Calculated properties

At the r²SCAN+U level, MnNb2O6 (Pbcn) (remark: in its own antiferromagnetic order) shows a net moment of 0.00 μB per atom.
According to r2SCAN, hexagonal close-packed Os has an elastic constant C33 of 891 GPa and an elastic constant C66 of 274 GPa. Measurements on it find a C33 of 819.9 GPa (single crystal, 300 K) and a C66 of 268 GPa (single crystal).
At the r²SCAN+D3 level, Cs2W3O9(TeO3) (P63) (remark: of the electrons alone, at long wavelengths) shows a refractive index of 2.04 and a birefringence of 0.152.
At the vdW-DF3-opt2 level, orpiment (As2S3) (P21/c) shows an energy of formation of -0.16 eV per atom. When it is measured, the formation enthalpy is -91.61 kJ/mol (298 K, fluorine bomb calorimetry).
At the MS2 level, zincblende InP (F4̄3m) shows a bulk modulus of 68 GPa. When InP (F-43m) is measured, the bulk modulus is 71 GPa (from measured elastic constants).
At the RPBE level, pyrochlore Sn₂Ta₂O₇ shows a lattice constant a of 10.800 Å. Measurements on it find a = 10.48 Å (pyrochlore).
According to HSE06, ScPd (Pm-3m) has an energy of formation of -0.99 eV per atom. In the lab, it shows a formation enthalpy of -178 kJ/mol (give or take 0.023, by direct synthesis calorimetry).
According to BEEF-vdW, B2 TiNi has a volume of 13.8 Å³ per atom. Experiment gives TiNi (P21/m) a volume of 13.69 Å³/atom (diffraction).
At the HSE06 level, RbTi2(PO4)3 (R-3c) shows a calculated least direct gap of 4.49 eV.
According to r2SCAN, PrLuSe3 (Cmcm) (remark: 4f levels left out) has a calculated band gap of 0.76 eV. As measured, it has a band gap of 1.56 eV (powder, diffuse reflectance).
According to vdW-DF3-opt2, C15 HfZn2 (Fd-3m) has a longitudinal speed of sound of 4.34 km/s, a transverse speed of sound of 2.38 km/s and a Debye temperature of 314 K. Experiment gives HfZn2 (Fd-3m) a Debye temperature of 289 K (cubic Laves phase, MgCu2 type, polycrystal, calorimetric, at 0 K, zero field).
According to PBE, cubic ZnTe has a bulk modulus of 43 GPa. In experiments on it, the bulk modulus is 51 GPa (zincblende).
According to revTPSS, tetragonal TlInSe₂ has a volume of 27.7 Å³ per atom. In the lab, TlInSe2 (I4/mcm) shows a volume of 27.77 Å³/atom (diffraction).
At the HSE06 level, CsTbCdSe₃ (Cmcm) (based on the r²SCAN-rVV10 crystal structure) (remark: 4f levels left out) shows a calculated band gap of 3.10 eV. When it is measured, the band gap is 2.6 eV (single crystal, (001) face).
At the RPBE level, orthorhombic GeSe (remark: it relaxed far from the starting structure) shows a lattice constant a of 15.510 Å, a lattice constant b of 3.847 Å and a lattice constant c of 4.934 Å. As measured, it has a = 10.818, b = 3.833, c = 4.388 Å (powder XRD, on the paper's own axes).
At the BEEF-vdW level, AlTi4N3 (P63/mmc) shows an elastic constant C33 of 367 GPa, an elastic constant C44 of 158 GPa and an elastic constant C66 of 150 GPa.